{"formula": "K2GdF5", "sg": "I4mm", "xc": "r²SCAN+rVV10", "calculated least direct gap [eV]": 5.79}
{"formula": "LuSb2S4I", "sg": "P21/m", "xc": "the learned potential PET-MAD, at its own relaxed structure and not DFT's", "volume in a learned potential, at its own relaxed structure [Å³ per atom]": 28.70, "formation energy in a learned potential, at its own relaxed structures [eV per atom]": -0.917, "energy above rivals in a learned potential, at its own relaxed structures [meV per atom]": 41}
{"formula": "SrHgSn", "sg": "P63mc", "xc": "DFT-PBEsol", "energy of formation [eV/atom]": -0.63}
{"formula": "kyawthuite (BiSbO4)", "xc": "DFT-r2SCAN", "electronic permittivity": 5.00}
{"formula": "Na2S", "sg": "P-62m", "case": "compare: structure", "xc": "DFT-PBE", "volume in PBE [Å³ per atom]": 21.53, "formation energy in PBE [eV per atom]": -1.038, "experiment": "Na2S (Fm-3m): volume 23.39 Å³/atom (diffraction), formation enthalpy -365 kJ/mol (298 K, thermochemical tables)"}
{"formula": "NaNiF3", "sg": "Cmcm", "xc": "DFT-PBE", "density [g/cm³]": 3.96, "energy above competing phases [meV/atom]": 22, "cohesive energy [eV/atom]": 3.99}
{"formula": "Ni2CoAlS4", "sg": "Cm", "xc": "DFT-r2SCAN", "density [g/cm³]": 3.88, "cohesive energy [eV/atom]": 4.36}
{"formula": "Li5Fe3Si2O10", "sg": "P1", "xc": "r²SCAN+U", "volume [Å³/atom]": 8.6}
{"formula": "CaPdF4", "sg": "I4/mcm", "xc": "DFT-r2SCAN", "calculated band gap [eV]": 1.48}
{"formula": "HgAu2S2", "sg": "P41", "xc": "r²SCAN+rVV10", "density [g/cm³]": 9.47, "cohesive energy [eV/atom]": 2.99}
{"formula": "L21 TbAg2In", "xc": "DFT-PBE", "volume [Å³/atom]": 21.6, "experiment": "volume 20.84 Å³/atom (diffraction)"}
{"formula": "NdPdAg4As2", "sg": "P21/m", "xc": "DFT-r2SCAN", "remark": "4f moments left out", "net moment [μB/atom]": 0.00}
{"formula": "Rb3K3Se4Cl2", "sg": "P-62m", "xc": "HSEsol", "volume [Å³/atom]": 35.6}
{"formula": "Ba2RhNbO6", "sg": "Cmcm", "case": "start: r²SCAN", "xc": "G₀W₀@r²SCAN", "least direct gap by G0W0 from r2SCAN [eV]": 1.38, "excess of the least direct gap over the band gap by G0W0 from r2SCAN [eV]": 0.11}
{"formula": "RbVCl3", "sg": "P63/mmc", "xc": "PBE+U", "largest atomic moment [μB]": 2.46, "magnetisation [T]": 0.00, "lead of parallel spins over the best other order [meV per magnetic atom]": -88, "experiment": "ordered moment 2.31 μB (for V, extrapolated to 0 K, by neutron scattering)"}
{"formula": "LiOsIF5", "sg": "P-1", "xc": "DFT-r2SCAN", "largest atomic moment [μB]": 1.33, "magnetisation [T]": 0.00, "lead of parallel spins over the best other order [meV per magnetic atom]": -10.3}
{"formula": "TlOCl", "sg": "Pmmn", "xc": "DFT-r2SCAN", "density [g/cm³]": 6.44, "energy above competing phases [meV/atom]": 0, "cohesive energy [eV/atom]": 2.91}
{"formula": "CuAu2TaSe4", "sg": "P-42m", "xc": "r²SCAN+D4", "net moment [μB/atom]": 0.00}
{"formula": "Cs2Ag3ZrF12", "sg": "R-3m", "xc": "DFT-r2SCAN", "energy of formation [eV/atom]": -2.48}
{"formula": "HfSCl", "sg": "Pmmn", "case": "without spin polarization", "xc": "r²SCAN+rVV10", "density [g/cm³]": 6.29, "cohesive energy [eV/atom]": 5.60, "states at Fermi level [per eV per atom]": 0.332}
{"formula": "RbPbGaO4", "sg": "I-4", "xc": "DFT-HSE06", "energy of formation [eV/atom]": -1.29}
{"formula": "RbSnF3", "sg": "R-3", "xc": "r²SCAN+rVV10", "density [g/cm³]": 4.29, "energy above competing phases [meV/atom]": 33, "cohesive energy [eV/atom]": 4.10}
{"formula": "CrSeI", "sg": "Pmmn", "xc": "r²SCAN+rVV10", "remark": "the magnetic order is undecided", "net moment [μB/atom]": 1.00}
{"formula": "LiB3F10", "sg": "P1", "xc": "DFT-r2SCAN", "net moment [μB/atom]": 0.00}